DFT results

DFT-PBE run on PbSnNb2O6 (P4/mmm), +0.8% biaxial strain in the (100) plane finished: density of states N(E) averaged over approximately EF ± 0.2 eV = 0.414 states/eV per atom
PET-OMat-S (machine-learned potential) run on LiAlS2 (R-3m, No. 166) finished: lowest ω_opt(Γ) (< 0 if imaginary) = 180.6 cm⁻¹
vdW-DF-cx run on SnCdO2 (P4mm) (remark: doubtful: the average over energy may be far from the value at the Fermi level itself, and can even change the other way) finished: density of states N(E) averaged over approximately EF ± 0.4 eV = 0.300 states/eV per atom
PET-OMAD-S (machine-learned potential) run on LaSnAlTiO6 (F-43m, No. 216), -2.4% [001] uniaxial strain finished: strain energy per atom = 5.467 meV/atom, uniaxial tensile stress (negative in compression) = -6.364 GPa
PBE+D3(BJ) run on AlB3N2As2 (Imm2, No. 44) finished: atomic volume = 14.9 Å^3/atom
MACE-MPA-0 (machine-learned potential) run on Ba2LaRuO6 (P-1) finished: atomic volume = 16.1 Å^3/atom [experiment: volume = 15.59 Å³/atom (diffraction)]
DFT-PBEsol run on Zr3C2N (P6_3/mcm, No. 193) finished: density of states N(E) averaged over approximately EF ± 0.4 eV = 0.316 states/eV per atom, energy relative to the ordered P6322 structure = -22.87 meV/atom
DFT-PBEsol run on TaZr2MoB8 (Pmmm) finished: atomic volume = 9.4 Å^3/atom
DFT-PBE run on Ga2AsBi (P3m1, No. 156), ε = +2% along [1-100], all other strain components zero finished: strain energy per atom = 2.505 meV/atom, uniaxial tensile stress (negative in compression) = 1.474 GPa
WC run on Cu3Au-type TiZn3, -1% [110] uniaxial strain finished: density of states N(E) averaged over approximately EF ± 0.2 eV = 0.759 states/eV per atom, mean Fermi velocity ⟨vF⟩ = 3.543 10⁵ m/s
DFT-PBE run on WReO6, sheet (remark: doubtful) finished: formation energy from the elements = -1.74 eV atom⁻¹
DFT-PBEsol run on 4H-Cu finished: density of states N(E) averaged over approximately EF ± 0.2 eV = 0.311 states/eV per atom, mean Fermi velocity ⟨vF⟩ = 10.30 10⁵ m/s
HSE06@PBE run on BaPbZr2O6 (Amm2, No. 38) (remark: doubtful: the step to a band edge, which was taken from another method's bands, may not hold here) finished: calculated bandgap = 4.71 eV
DFT-PBEsol run on Li7Sn2 (Cmmm, No. 65), +0.5% [010] uniaxial strain finished: atomic volume = 17.3 Å^3/atom [experiment: unstrained Li7Sn2 (Cmmm): volume = 17.84 Å³/atom (diffraction)]
MACE-MPA-0 (machine-learned potential) run on AuInV4Se8 (F-43m, No. 216) finished: atomic volume = 22.6 Å^3/atom
SevenNet-l3i5 (machine-learned potential) run on RuNiAl2 (P2_1, No. 4) finished: formation energy from the elements = -0.63 eV atom⁻¹